First-principles data

r²SCAN+D3(BJ)-ATM run on LiVS3 [Cm] finished: directionally averaged hole effective mass (harmonic mean) = 1.636 m₀
BEEF-vdW run on Au₃Cr₂NiPd₂ [Fmmm] finished: theoretical band gap Eg = 0.00 eV
PET-MAD-S 1.6 (machine-learned potential) run on IrAg2CuAl4 [P3m1], -1.6% uniaxial strain along [11-20] finished: ΔE vs. the undeformed cell = 1.723 meV atom⁻¹, uniaxial tensile stress (negative in compression) = -2.178 GPa
r²SCAN+D3(BJ) run on GeScTe₃ [P3̄1m] finished: lowest ω_opt(Γ) (< 0 if imaginary) = 56.24 cm-1
PBEsol run on CaCr₄MnSe₈ [F4̄3m], under uniaxial strain of +1% in the [111] direction (remark: without LO-TO splitting) finished: top zone-centre optical mode = 288 cm-1
PET-OMat-S (machine-learned potential) run on AgNb₂Ru [P4/mmm] finished: formation energy from the elements = 0.11 eV atom⁻¹
LDA run on Cs2PoBrCl5 [I4mm], +3% biaxial strain in the (100) plane finished: theoretical direct band gap = 2.935 eV
PBEsol run on Cd₂HgMgSeTe₃ [Cm] finished: theoretical band gap Eg = 0.39 eV
r²SCAN+D4 run on Ba4Tl3InP4 [Cm] (remark: doubtful) finished: CBM effective mass = 1.00 m₀
LDA run on Pt₃SSe₅ [R3] finished: theoretical band gap Eg = 0.00 eV
PET-OMAD-S (machine-learned potential) run on Ba₃Si₅ [P6̄2m] finished: formation energy from the elements = -0.42 eV atom⁻¹
PBEsol run on SrLaZnIn [F-43m] finished: average volume per atom = 28.9 Å³ per atom
PBEsol run on BaSr₂Te₃ [P3̄m1] finished: formation energy from the elements = -1.75 eV atom⁻¹
PBEsol run on C₂TaV₃Zn₂ [P3m1] (remark: doubtful) finished: ρph(300 K) in the ab plane = 90.32 μΩ-cm, phonon-limited resistivity along the c axis at 300 K = 108.4 μΩ-cm, λe-ph = 0.435, electronic mean free path at T = 300 K = 3.784 nm
HSE06 run on CdCuY₂ [P4/mmm] finished: Debye temperature from elastic wave velocities = 265.4 K
mBJ run on O₄Pb₂Si [I4/mmm] finished: CBM effective mass = 0.37 m₀
PET-OMat-S (machine-learned potential) run on Al₂Ca₂Ga₂S₅Se₃ [P1] finished: formation energy from the elements = -1.15 eV atom⁻¹
r²SCAN+rVV10 run on MoV2S6 [R-3], +1.6% uniaxial strain along [11-20] (remark: without LO-TO splitting) finished: top zone-centre optical mode = 440 cm-1
vdW-DF3-opt1 run on alpha-N [Pa-3], at 3 GPa finished: theoretical direct band gap = 6.548 eV [experiment: N2 (Pa-3): optical gap 8.5 eV (film, 6 K, VUV absorption)]
PBEsol run on NaO₃Ru [P2₁/m] finished: average volume per atom = 11.9 Å³ per atom
PBEsol run on Os₂P₂Y [I4/mmm] (remark: without LO-TO splitting) finished: top zone-centre optical mode = 460 cm-1
r2SCAN run on PTa [I4₁md], under uniaxial strain of -1.6% in the [110] direction finished: mean strain normal to the load axis = 0.408 %
SCAN+rVV10 run on RuTi₃ [Immm] finished: average volume per atom = 15.5 Å³ per atom
LAK run on SbGa3N2As2 [P3m1] (remark: doubtful: this method may have relaxed the cell to another structure than the given one) finished: average volume per atom = 18.8 Å³ per atom
r2SCAN run on HgRhF6 [R-3] finished: largest local magnetic moment (spin contribution) = 0.643 Bohr magnetons
r2SCAN run on C₄Si₂TaW [P3m1] finished: cell length a = 3.150 angstrom, unit cell dimension c = 11.03 angstrom, density = 8.215 g/cm3, mean distance to the closest neighbouring atom = 1.943 angstrom
TASK run on BrClN [P1̄] finished: theoretical band gap Eg = 2.47 eV
PET-MAD-S 1.6 (machine-learned potential) run on ordered Hg₀.₄Zn₀.₆Se [R3m] finished: bulk elastic modulus = 54 GPa
PBEsol run on vacancy-ordered double perovskite Cl₆PdRb₂ [Fm3̄m] finished: theoretical band gap Eg = 1.17 eV
LDA run on In₂IrRh [P4/mmm] finished: average volume per atom = 16.2 Å³ per atom
MACE-MPA-0 (machine-learned potential) run on CdO₆Sr₂Te [Fm3̄m] finished: lowest ω_opt(Γ) (< 0 if imaginary) = -176.7 cm-1
SCAN0 run on F₆NiPb₂ [P3̄], lattice parameters set to Sn₂NiF₆ values finished: theoretical band gap Eg = 6.82 eV